hybrid DFT (HSE06) predicts that ordered Ga0.25Al0.75N (space group C2/m) (-1.5% biaxial strain in the (001) plane, other dimensions held) has a calculated band gap of 4.8 eV. Measurements on Ga0.25Al0.75N (alloy, wurtzite, P63mc) find a band gap of 5.25 eV (film, 300 K, deep-UV photoluminescence).

DFT (r2SCAN) gives VW (space group Cmmm) (on the lattice of TaW) a mean distance to the nearest neighbour of 2.772 Å and a mean distance from the V site to its 8 nearest neighbours of 2.794 Å.

DFT (r2SCAN) predicts that InKSe2 (space group P-3m1) has a density of 4.724 g/cm³, a mean distance to the nearest neighbour of 2.919 Å, a lattice constant a of 4.056 Å, a lattice constant c of 7.694 Å and a mean distance from the In site to its 6 nearest neighbours of 2.792 Å.

HSE06+D3 predicts that GaBiCl6 (space group P312) (remark: without LO-TO splitting) has a top optical phonon of 277 cm⁻¹.

r2SCAN+D3(BJ) gives In2Sb2TeSe5 (space group Pm) a volume of 27 Å³ per atom.

HSE12s+SOC predicts that Zr2N (space group P4_2/mnm) has a density of states within about 0.2 eV of the Fermi level of 0.377 states/eV per atom.

hybrid DFT (HSE06) gives AuAg2Na3F6 (space group C2/m) an energy of formation of -1.9 eV per atom.

DFT-PBEsol predicts that IrCr (space group P4/mmm) has a volume of 13 Å³ per atom.

PBEsol+SOC gives YHfIrZn (space group F-43m) an energy of formation of -0.5 eV per atom.

hybrid DFT (HSE06) gives TaRbF3 (space group Pm-3m) (remark: doubtful: the cells may be in different spin or electronic states, so their differences needn't come from the stated change) an energy of formation of -1.8 eV per atom.

DFT-PBEsol gives Cd6Te5Se (space group P31m) a volume of 33 Å³ per atom.

DFT-PBEsol gives Ga2LiGe (space group P4/mmm) a bulk modulus of 58 GPa.

hybrid DFT (HSE06) predicts that Sn2Ir2Zn (space group P-3m1) has an elastic constant C33 of 300.7 GPa, an elastic constant C44 of 67.85 GPa, a Poisson's ratio (Hill average) of 0.332, a longitudinal speed of sound in a polycrystal of 4.401 km/s, a transverse speed of sound in a polycrystal of 2.209 km/s and an elastic Debye temperature of 281.4 K.

hybrid DFT (HSE06) gives SnGa3AlSb2Te (space group Cm) a calculated band gap of 0.9 eV.

DFT-PBEsol gives HgBaSe2 (space group Amm2) (+2% uniaxial strain along [100], other dimensions held) (remark: doubtful) a static permittivity of 15.

HSE12 predicts that GaB2As3 (space group P3m1) has a volume of 16 Å³ per atom.

HISS predicts that Ru2LaSi2N (space group I4/mmm) has a density of states within about 0.2 eV of the Fermi level of 0.113 states/eV per atom.

hybrid DFT (HSE06) predicts that ZnPt3Sr2 (space group R-3m) has a calculated band gap of 0.0 eV.

DFT (r2SCAN) predicts that Al2InNAs2 (space group Imm2) (-2.25% biaxial strain in the (100) plane) has an energy relative to the unstrained cell of 12.07 meV/atom and a mean in-plane stress, positive in tension of -4.415 GPa.

PBEsol+D3(BJ) gives SnCsF2Br (space group Cm) a calculated band gap of 3.1 eV.

MACE-MPA-0 (machine-learned potential) gives hafnium germanate (HfGeO4) (space group Cmmm) (+2% biaxial strain in the (001) plane) (remark: without LO-TO splitting) a top optical phonon of 728 cm⁻¹.

DFT-PBEsol gives Al3Ga2As2Sb3 (space group R3m) (at 1.5 GPa) (remark: without LO-TO splitting) a top optical phonon of 346 cm⁻¹.

DFT-PBEsol predicts that InAlPSb (space group P2221) (on the lattice of InAlAsSb) has a mean distance to the nearest neighbour of 2.567 Å and a mean distance from the P site to its 4 nearest neighbours of 2.556 Å.

hybrid DFT (HSE06) gives GaCsS2 (space group C2) (on the lattice of CsGaSe2) a calculated smallest direct gap of 3.869 eV.